| Compound | Symmetry | System | Theory | Result | experimental value |
|---|---|---|---|---|---|
| Ba3Cu6SiGe2 | C2/m | +0.75% biaxial strain in the (001) plane | DFT-r2SCAN | lattice parameter a 7.364 Å; lattice parameter b 12.75 Å; unit cell dimension c 6.143 Å; crystallographic density Dx 6.071 g cm⁻³; average nearest-neighbor distance 2.628 Å; shortest Ba nearest-neighbour distance 3.153 Å | - |
| CaPdCuGa2 | I-4m2 | - | DFT-r2SCAN | lattice parameter a 4.319 Å; unit cell dimension c 9.894 Å; crystallographic density Dx 6.288 g cm⁻³; average nearest-neighbor distance 2.633 Å; shortest Pd nearest-neighbour distance 2.470 Å; maximum first-shell bond length around palladium 2.470 Å | - |
| Zr3MoC4 | I4/mmm | - | DFT-r2SCAN | lattice parameter a 4.611 Å; unit cell dimension c 9.226 Å; crystallographic density Dx 7.072 g cm⁻³; average nearest-neighbor distance 2.299 Å | - |
| Au2Al2C3 | R3m | - | DFT-r2SCAN | lattice parameter a 3.397 Å; unit cell dimension c 28.13 Å; crystallographic density Dx 8.578 g cm⁻³; average nearest-neighbor distance 2.005 Å; shortest Al nearest-neighbour distance 1.968 Å; maximum first-shell bond length around aluminum 2.128 Å | - |
| BaBe2ZnB2O6F2 | P-3 | at 8 GPa | DFT-HSE06 | lattice parameter a 4.550 Å; unit cell dimension c 7.348 Å; crystallographic density Dx 4.742 g cm⁻³; average nearest-neighbor distance 1.578 Å; shortest Ba nearest-neighbour distance 2.655 Å; maximum first-shell bond length around barium 2.894 Å | BaBe2ZnB2O6F2 (P-3) at ambient pressure: a = 4.6, c = 7.704 Å (293 K, X-ray diffraction) |
| In2Al5P3As4 | R3m | at 1 GPa | DFT-r2SCAN | lattice parameter a 4.017 Å; unit cell dimension c 69.10 Å; crystallographic density Dx 3.905 g cm⁻³; average nearest-neighbor distance 2.436 Å; shortest Al nearest-neighbour distance 2.347 Å; maximum first-shell bond length around aluminum 2.457 Å | - |
| CBr2Se4 | Pna21 | - | r2SCAN+rVV10 | lattice parameter a 20.82 Å; lattice parameter b 4.122 Å; unit cell dimension c 8.679 Å; crystallographic density Dx 4.349 g cm⁻³; average nearest-neighbor distance 2.128 Å | a = 21.169, b = 4.176, c = 8.496 Å (diffraction, on the paper's own axes) |
| Cu2Ni3Sn2 | C2/m | +1.5% biaxial strain in the (001) plane | DFT-r2SCAN | lattice parameter a 11.56 Å; lattice parameter b 4.087 Å; unit cell dimension c 4.826 Å; crystallographic density Dx 8.055 g cm⁻³; average nearest-neighbor distance 2.436 Å; shortest Sn nearest-neighbour distance 2.520 Å | - |
| W2V2S5Te3 | Pm | - | r2SCAN+D3(BJ) | lattice parameter a 5.707 Å; lattice parameter b 3.287 Å; unit cell dimension c 13.28 Å; crystallographic density Dx 6.758 g cm⁻³; average nearest-neighbor distance 2.441 Å; lattice parameter β (conventional cell) 92.56 ° | - |
| B20 RuSi | - | +1.5% biaxial strain in the (111) plane | DFT-HSE06 | lattice parameter a 4.717 Å; crystallographic density Dx 8.175 g cm⁻³; average nearest-neighbor distance 2.372 Å; shortest Si nearest-neighbour distance 2.349 Å; maximum first-shell bond length around silicon 2.963 Å | unstrained RuSi (FeSi type, P213): a = 4.703 Å; unstrained RuSi (cubic, T^4, P213): density 8.3 g/cm³ |
| 2H-WSe2 | P63/mmc | - | r2SCAN+rVV10 | lattice parameter a 3.305 Å; unit cell dimension c 13.17 Å; crystallographic density Dx 9.110 g cm⁻³; average nearest-neighbor distance 2.534 Å; shortest W nearest-neighbour distance 2.534 Å; maximum first-shell bond length around tungsten 2.534 Å | a = 3.286 Å (synchrotron powder XRD), density 9 g/cm³ (hexagonal) |
| PtPdNi2 | R-3m | no spin | DFT-PBEsol | lattice parameter a 2.656 Å; unit cell dimension c 50.39 Å; crystallographic density Dx 13.56 g cm⁻³; average nearest-neighbor distance 2.511 Å | - |
| ScBiS3 | P21/m | - | DFT-r2SCAN | lattice parameter a 6.395 Å; lattice parameter b 3.841 Å; unit cell dimension c 11.02 Å; crystallographic density Dx 4.480 g cm⁻³; average nearest-neighbor distance 2.584 Å | - |
| ZrTiWTe6 | P312 | - | r2SCAN+rVV10 | lattice parameter a 6.509 Å; unit cell dimension c 6.806 Å; crystallographic density Dx 7.239 g cm⁻³; average nearest-neighbor distance 2.779 Å | - |
| ε-FeSi | P213 | - | DFT-r2SCAN | lattice parameter a 4.405 Å; crystallographic density Dx 6.524 g cm⁻³; average nearest-neighbor distance 2.257 Å; shortest Fe nearest-neighbour distance 2.257 Å; maximum first-shell bond length around iron 2.701 Å | a = 4.486 Å (B20 cubic chiral, single crystal, 300 K, single-crystal X-ray diffraction), density 6.21 g/cm³ (cubic) |
| Ti3Co3NiPtAl2 | Cm | -1.2% uniaxial strain along [010] | DFT-r2SCAN | lattice parameter a 12.81 Å; lattice parameter b 4.144 Å; unit cell dimension c 5.212 Å; crystallographic density Dx 7.869 g cm⁻³; average nearest-neighbor distance 2.519 Å; shortest Pt nearest-neighbour distance 2.592 Å | - |